Simulation summary

Calculations on SrMg2Ti2O7 [Imm2] (uniaxial [100] strain of -3%, laterally clamped) with RS-DDH yield a calculated min. direct gap of 5.135 eV. With GGA-PBEsol, we obtain for Zn4TaNbN6 [C2] an E_form of -0.5 eV atom⁻¹. Calculations on MoPt2Co [P4/mmm] with HSE (remark: doubtful: differences from other cells or methods may come from unequal k-meshes, smearings or other settings) yield an arithmetic mean of the Voigt and Reuss shear moduli of 124.3 GPa, a Young's modulus E in the Hill approximation of 316.2 GPa, an elastic stiffness c11 of 515.4 GPa, an elastic stiffness c12 of 50.00 GPa, an elastic stiffness c13 of 145.9 GPa and an elastic stiffness c33 of 368.6 GPa. With GGA-PBEsol, we obtain for Mg2PtO4 [Imma] an atomic volume of 11 Å^3/atom. Calculations on GePdNi2Si2 [P4mm] with MACE-MPA-0 (machine-learned potential) yield an atomic volume of 14 Å^3/atom. With r2SCAN+SOC, we obtain for LaSc2In2Ga [I4/mmm] a near-Fermi-level density of states (DOS, window half-width ≈ 0.4 eV) of 0.625 states/eV per atom and a LaSc2In3–LaSc2Ga3 mixing energy (P4/mmm endmembers as reference) of 23.91 meV per atom. Calculations on LaPt2Al2 [I4/mmm] with MACE-MPA-0 (machine-learned potential) yield an atomic volume of 20 Å^3/atom. With GGA-PBEsol, we obtain for YSc3C2S2 [P3m1] a near-Fermi-level density of states (DOS, window half-width ≈ 0.2 eV) of 0.075 states/eV per atom, an arithmetic mean of the Voigt and Reuss shear moduli of 89.64 GPa, a Young's modulus E in the Hill approximation of 217.9 GPa, an elastic stiffness c11 of 239.9 GPa, an elastic stiffness c12 of 72.17 GPa and an elastic stiffness c13 of 64.37 GPa. With SevenNet-l3i5 (machine-learned potential), we obtain for CsRbTeF6 [P3] (remark: without LO-TO splitting) a highest Γ-point phonon frequency of 483 1/cm. Calculations on BaCd2C3N6 [C2/m] with DFT-LDA (remark: doubtful) yield an electron band mass of 0.69 m₀. Calculations on HfPtSi [Pnma] with GGA-PBEsol yield an atomic volume of 16 Å^3/atom. When it is measured, the volume is 15.91 Å³/atom (diffraction). With r²SCAN, we obtain for MnP-type NiGe ([010] axis strained uniaxially by +1.5%) a calculated band-gap energy of 0.0 eV. Calculations on Ge3P4 [P63/m] with r²SCAN yield a crystal density of 3.435 g/cm³, an average nearest-neighbor distance ⟨d_NN⟩ of 2.334 Å, a lattice parameter a of 10.01 Å, a lattice parameter c of 3.810 Å and a ⟨d⟩ from the P site to its 3 NNs of 2.346 Å. Calculations on TiSnS2Te2 [P3m1] (constrained to the ZrSnS2Te2 lattice) with HSE06+D3(BJ) yield a near-Fermi-level density of states (DOS, window half-width ≈ 0.2 eV) of 0.082 states/eV per atom. With r2SCAN+SOC, we obtain for ordered TiSi0.75Ge0.25 [Cm] (remark: doubtful: it includes the strain energy of another functional's geometry) a TiSi–TiGe mixing energy (Cmcm endmembers as reference) of 8.321 meV per atom. Calculations on ZrNbP2 [R3m] with GGA-PBEsol yield an atomic volume of 17 Å^3/atom.